Calculated properties

According to HSE06, AgZnPS4 (1 0 0) in I-4, tetragonal (11.3-Å-thick slab) has a calculated minimum direct band gap of 3.660 eV. In the lab, bulk AgZnPS4 (Pna21) shows a band gap of 2.76 eV (powder, optical gap).